Zr4SnC2Se (P-6m2) (-2.25% biaxial strain in the (0001) plane, other dimensions held) was studied in HSE03, where its theoretical bandgap energy equals 0.00 eV. Within r²SCAN+rVV10, tantalum rhenium sulfide (Ta4ReS10) (Cm) (same cell size and shape as Ta4ReSe10) is found to have a theoretical bandgap energy of 0.00 eV. zinc selenide (R3m) was studied in DFT-r2SCAN, where its theoretical bandgap energy equals 1.90 eV. In the lab, ZnSe (F-43m) shows a band gap of 2.7 eV (bulk). Within DFT-PBEsol, titanium antimonide (Ti7Sb) (I4/mmm) is found to have a theoretical bandgap energy of 0.00 eV. Within DFT-PBEsol, Rb2InH5 (P4/mmm) is found to have a theoretical bandgap energy of 1.22 eV. the Ni-In-Sn compound Ni9InSn2 (P4/mmm) was studied in MVS, where its theoretical bandgap energy equals 0.00 eV. Within DFT-HSE06, MgCd3S2Se2 (R3m) ((0001) biaxial strain, ε = +1%) is found to have a theoretical bandgap energy of 1.01 eV. Within SG4, α-tungsten monoboride (at 10 GPa) is found to have a theoretical bandgap energy of 0.00 eV. In experiments on WB (I41/amd) at ambient pressure, the band gap is 0 eV (a metal, no gap). Within rev-vdW-DF2, zirconium triselenide (P21/m) (remark: doubtful: the gap is so narrow that the bands may be crossed or inverted) is found to have a theoretical bandgap energy of 0.07 eV. In experiments on it, the optical gap is 1.25 eV (ZrSe3 type). hcp Ru (P63/mmc) (+1.6% biaxial strain in the (0001) plane) was studied in MS-PBEl, where its theoretical bandgap energy equals 0.00 eV. When unstrained Ru (hexagonal, P63/mmc) is measured, the band gap is 0 eV (a metal, no gap). Pt7Ge (Fm-3m) (-1% uniaxial strain along [110]) was studied in DFT-PBEsol, where its theoretical bandgap energy equals 0.00 eV. Within evGW0@r²SCAN, GeSi5 (C222) is found to have a theoretical bandgap energy of 1.04 eV. Within MS1, LiSb3O4Br2 (Amm2) ((100) in-plane biaxial strain of +2%, no out-of-plane cell relaxation) is found to have a theoretical bandgap energy of 1.89 eV. Within r²SCAN-L, Sc2SbSe (R-3m) ((11-20) in-plane biaxial strain of -3.6%, no out-of-plane cell relaxation) is found to have a theoretical bandgap energy of 0.00 eV. Within DFT-HSE06, Ag2GeTe3 (Cmc21) is found to have a theoretical bandgap energy of 0.64 eV. In experiments on Ag2GeTe3 (phase not stated), the band gap is 0.25 eV (thermal gap, transport). Within DFT-PBEsol, rock-salt RbF (Fm-3m) (+2% uniaxial strain along [110], other dimensions held) is found to have a theoretical bandgap energy of 5.53 eV. In the lab, unstrained RbF (NaCl structure, Fm-3m) shows a band gap of 10.3 eV.